First-principles data

Calculations on hexagonal Sc$_3$Sb$_2$Te [#194] with MACE-MPA-0 (machine-learned potential) yield a shear modulus (Hill average) of 39.96 GPa, a Young's modulus (Hill average) of 98.87 GPa, an elastic constant C11 of 104.0 GPa, an elastic constant C12 of 33.98 GPa, an elastic constant C13 of 46.43 GPa and an elastic constant C33 of 103.2 GPa.
Calculations on CsAlSe2 [C2/c] with LDA (remark: doubtful: it includes the strain energy of another functional's geometry) yield a formation energy of -1.17 eV/atom.
Calculations on orthorhombic PdCoNi$_6$ [#25] with MACE-MPA-0 (machine-learned potential) yield a formation energy of 0.04 eV/atom.
With GGA-PBEsol, we obtain for monoclinic Cu$_8$Ag$_3$ [#12] a density of states within about 0.4 eV of the Fermi level of 0.290 states/eV per atom.
With PET-OMat-S (machine-learned potential), we obtain for monoclinic Mg$_2$Cd$_5$S$_5$Se$_2$ [#8] a formation energy of -0.85 eV/atom.
With HSE, we obtain for rhombohedral Hf$_3$Si$_3$N$_8$ [#146] a theoretical smallest direct gap of 3.659 eV.
Calculations on monoclinic Mg$_4$WTe$_3$O$_{16}$ [#5] ((001)-plane biaxial strain: -3%, cell clamped out of plane) with PET-OMAD-S+D3(BJ) (machine-learned potential) yield an energy relative to the unstrained cell of 21.46 meV/atom and a mean in-plane stress, positive in tension of -11.20 GPa.
With PBEsol+DMFT, we obtain for orthorhombic Fe$_3$Pd [#71] a largest lasting moment of a d shell in the paramagnet of 2.354 μB and a largest instantaneous moment of a d shell of 2.646 μB.
With r²SCAN, we obtain for orthorhombic Sr$_3$SiO [#62] (-2.4% isotropic strain within the (001) plane) a volume of 24.9 Å³/atom. In the lab, unstrained Sr3SiO (Pnma) shows a volume of 25.54 Å³/atom (diffraction).
Calculations on monoclinic Pb$_2$SiTeSe$_3$ [#11] with MS1 yield a theoretical smallest direct gap of 1.208 eV.
Calculations on monoclinic Ba$_2$Ca$_2$Cd$_2$AsPBi$_2$ [#8] with GGA-PBEsol yield a formation energy of -0.86 eV/atom.
With SOGGA, we obtain for CdZnSSe [R3m] (+3.38% shear strain between [1-100] and [0001]) a theoretical smallest direct gap of 0.664 eV. When Cd0.5Zn0.5S0.5Se0.5 (wurtzite, P63mc) is measured, the band gap is 2.43 eV (film, 300 K, optical transmission).
With r²SCAN, we obtain for hexagonal CrNi$_3$ [#194] (remark: not the ground state) a volume of 11.0 Å³/atom.
With GGA-PBEsol, we obtain for rhombohedral CsScS$_2$ [#166] a lowest optical phonon at the zone centre (negative if imaginary) of 73.22 cm⁻¹.
With GGA-PBEsol, we obtain for orthorhombic CrSb$_2$ [#34] (uniaxial strain ε = +2% along [100]) a magnetic moment of 0.00 μB/atom. Experimentally, unstrained CrSb2 (I4/mcm) has a saturation moment per atom of 0.4 μB (saturation moment).
With r²SCAN, we obtain for triclinic KSeO$_4$ [#2] (uniaxial strain ε = +0.75% along [100]) an electron effective mass of 1.64 m_e.
With GGA-PBEsol, we obtain for orthorhombic HfV$_4$Mo [#65] a density of states within about 0.2 eV of the Fermi level of 1.240 states/eV per atom, a shear modulus (Hill average) of 62.35 GPa, a Young's modulus (Hill average) of 167.8 GPa, a Poisson's ratio (Hill average) of 0.345, a longitudinal speed of sound in a polycrystal of 5.412 km/s and a transverse speed of sound in a polycrystal of 2.630 km/s.
With TASK, we obtain for triclinic La$_4$BiAs$_2$Te [#2] a density of states within about 0.4 eV of the Fermi level of 0.293 states/eV per atom.
With GGA-PBEsol, we obtain for tetragonal Zr$_3$W$_2$ [#139] a formation energy of 0.18 eV/atom.
With SevenNet-0 (machine-learned potential), we obtain for Fe5Ga2Ge [I4/mmm] an elastic constant C44 of 101.8 GPa, a Poisson's ratio (Hill average) of 0.338, a longitudinal speed of sound in a polycrystal of 5.379 km/s, a transverse speed of sound in a polycrystal of 2.662 km/s and an elastic Debye temperature of 386.7 K.
With PET-OMat-S (machine-learned potential), we obtain for tetragonal Ti$_2$Ag$_2$CoCuAl$_2$ [#115] a formation energy of -0.20 eV/atom.
Calculations on tetragonal Co$_3$GeTe$_4$ [#121] with PET-OMat-S (machine-learned potential) yield a volume of 25.3 Å³/atom.
With GGA-PBE, we obtain for cubic Hf$_2$Ni$_{21}$C$_6$ [#225] a lattice constant a of 10.47 Å.
Calculations on orthorhombic Zn$_2$SnGeAs$_4$ [#42] with HSE (remark: doubtful: it includes the strain energy of another functional's geometry) yield an energy relative to the I-4 order of 8.851 meV/atom.
Calculations on D019 WIr$_3$ [#194] (+1.6% isotropic strain within the (11-20) plane) with r²SCAN yield a volume of 14.8 Å³/atom. In experiments on unstrained WIr3 (P63/mmc), the volume is 14.35 Å³/atom (diffraction).
Calculations on trigonal Li$_3$AcAs$_2$ [#164] with SevenNet-l3i5 (machine-learned potential) yield a formation energy of -0.96 eV/atom.
Calculations on orthorhombic Ru$_5$Co [#47] with r²SCAN (remark: doubtful: it includes the strain energy of another functional's geometry) yield a formation energy of 0.20 eV/atom.
With r²SCAN, we obtain for monoclinic PtAgRu$_6$ [#10] a volume of 14.2 Å³/atom.
Calculations on rhombohedral Ca$_3$V$_2$O$_6$ [#167] with r²SCAN yield a density of 4.079 g/cm³, a mean distance to the nearest neighbour of 2.076 Å, a lattice constant a of 9.188 Å, a lattice constant c of 10.63 Å and a mean distance from the V site to its 6 nearest neighbours of 2.027 Å.
With evGW0@r2SCAN, we obtain for RhAsS [Pmn21] a theoretical smallest direct gap of 1.669 eV and a median energy of the optical transitions of 3.878 eV.
With MS-PBEl, we obtain for monoclinic Zr$_4$S$_5$Te$_3$ [#6] a density of states within about 0.4 eV of the Fermi level of 0.164 states/eV per atom.
With GGA-PBEsol, we obtain for rhombohedral MnInAsSe [#160] (remark: not the ground state) a shear modulus (Hill average) of 18.56 GPa, a Young's modulus (Hill average) of 49.90 GPa, an elastic constant C11 of 88.67 GPa, an elastic constant C12 of 43.90 GPa, an elastic constant C13 of 34.75 GPa and an elastic constant C33 of 79.66 GPa.